Compound, Symmetry, Method, Volume per atom [A^3/atom], expt.
SmTaO4, P2/c, r²SCAN, 12.9, -
Li3P2, I4/mmm, r²SCAN, 15.7, -
Zr2BeN, Cmcm, r2SCAN+rVV10, 13.9, -
LiMgPdAl, F-43m, r²SCAN, 15.2, -
YBC, C2/m, r2SCAN+rVV10, 13.9, -
IrSbS, P21/c, r²SCAN, 19.3, IrSbS (Pca21): volume = 18.23 Å³/atom (diffraction)
NaSc4P4, I4/mmm, r²SCAN, 21.2, -
PON, Cc, r²SCAN, 12.6, -